Simulation summary

CdFeO2 (P4/mmm), in the MgCdO2 lattice / RPBE / net spin moment 1.0 Bohr magnetons per atom
LuCN (C2/m) / r²SCAN / calculated VBM–CBM gap 1.1 eV
Ta2O5 (Pmm2) / PBE / electron effective mass 0.57 mₑ
W3Mo3Co7 (R3m), +2% uniaxial strain along [0001] / PBE / density of states within about 0.4 eV of the Fermi energy 1.155 states/eV per atom / spin polarization P close to the Fermi level -4.90 % / maximum atom-resolved spin moment 0.884 Bohr magnetons
FeB-type TiSi (Pnma) / PBE / longest Si bond length in the first coordination shell 2.768 angstrom
CrBr3, sheet, +1% biaxial strain in its plane / PBEsol / maximum atom-resolved spin moment 2.857 Bohr magnetons
ordered MoSe0.5Te1.5 (Imm2) / rev-vdW-DF2 / calculated min. direct gap 0.898 eV
Ba2SrTi3O9 (P3m1) / PBE / directionally averaged hole effective mass (harmonic mean) 1.419 mₑ / GH 41.80 GPa / E_VRH 110.4 GPa / c11 236.1 GPa / c12 67.56 GPa
AgAl (Cmmm), at 10 gigapascals / r2SCAN+D3(BJ) / density of states within about 0.2 eV of the Fermi energy 0.231 states/eV per atom / average vF 10.43 10⁵ m/s
GeCP2H5I3 (Amm2), on the lattice of SnCP2H5I3 / r²SCAN / electron effective mass 0.41 mₑ
ScCoSi (Pnma) / r²SCAN (remark: doubtful: the average over energy may be far from the value at the Fermi level itself, and can even change the other way) / density of states within about 0.4 eV of the Fermi energy 0.466 states/eV per atom
WMoCo6 (P-6m2), +2% uniaxial strain along [0001] / WC / calculated VBM–CBM gap 0.0 eV
GaScB2N4 (Cm) / PBEsol (remark: without LO-TO splitting) / highest phonon wavenumber at q = 0 (without LO–TO splitting) 972 1/cm
zinc-blende CdTe (F-43m) / PBE / calculated min. direct gap 0.659 eV [observed: band gap = 1.4 eV (zincblende)]
Ga2InN3 (P-3m1) / HSEsol / calculated VBM–CBM gap 1.6 eV
CuGaS2 (R-3m) / revTPSS (remark: doubtful: it includes the strain energy of another functional's geometry) / E_f -0.3 eV per atom
cubic GeSe / PBE / mean atomic volume 23 A^3/atom [observed: GeSe (Pnma): volume = 22.91 Å³/atom (diffraction)]
LaB6 (Pm-3m) / LDA / E_f -0.6 eV per atom [observed: formation enthalpy = -400.4 kJ/mol (298 K, solution calorimetry in Pt)]
AlB3N4 (P-6m2), at 6 gigapascals / rev-vdW-DF2 / density of states within about 0.4 eV of the Fermi energy 0.167 states/eV per atom
Sc2YN3 (Immm) / HSE06 / calculated min. direct gap 1.608 eV
MoSe2, sheet, +3% biaxial strain in its plane / PET-OMAD-S (machine-learned potential) / min. optical phonon freq. at Γ (imag. as negative) 159.1 1/cm
BaCaHf2O6 (P4/mmm) / MACE-MPA-0+D3(BJ) (machine-learned potential) / E_f -3.5 eV per atom
CsI (Pm-3m), in the TlI lattice / PBE / electron effective mass 0.43 mₑ [observed: unstrained CsI (CsCl type, Pm-3m): electron mass = 0.96 m_e (polaron mass)]
C2Si5 (Imma) / PET-OMat-S (machine-learned potential) / E_f 0.3 eV per atom